Calculated properties

r2SCAN run on orthorhombic GaCuW₂ (Pmmm) (remark: without LO-TO splitting) finished: maximum zone-center phonon frequency (no LO-TO splitting) = 242 cm⁻¹
MACE-MPA-0 (machine-learned potential) run on monoclinic cadmium metastannate (P2₁/m) (remark: without LO-TO splitting) finished: maximum zone-center phonon frequency (no LO-TO splitting) = 623 cm⁻¹
HISS run on tetragonal Pd₃Fe (I4/mmm) (remark: without LO-TO splitting) finished: maximum zone-center phonon frequency (no LO-TO splitting) = 226 cm⁻¹
PBEsol run on HfRhIrSn (F-43m) (remark: without LO-TO splitting) finished: maximum zone-center phonon frequency (no LO-TO splitting) = 163 cm⁻¹
PBE0 run on monoclinic AlGaB₂P₄ (Pm) (remark: without LO-TO splitting) finished: maximum zone-center phonon frequency (no LO-TO splitting) = 741 cm⁻¹
r2SCAN run on monoclinic Mg₃RbKGeP₄ (P2), uniaxial strain ∥ [001]: +1.2% (remark: without LO-TO splitting) finished: maximum zone-center phonon frequency (no LO-TO splitting) = 381 cm⁻¹
LDA run on zinc telluride, applied [001]–[110] shear of +6.75% (remark: without LO-TO splitting) finished: maximum zone-center phonon frequency (no LO-TO splitting) = 194 cm⁻¹; vs lab value: unstrained ZnTe (zinc blende, F-43m): highest zone-centre phonon 177 cm⁻¹ (single crystal, 300 K, off-resonance Raman)
PBEsol run on monoclinic GaNb₅ (P2/m), uniaxial strain ∥ [100]: -1.5% (remark: doubtful: it relaxed to a cell whose proportions differ from the given one's by over 8%; without LO-TO splitting) finished: maximum zone-center phonon frequency (no LO-TO splitting) = 246 cm⁻¹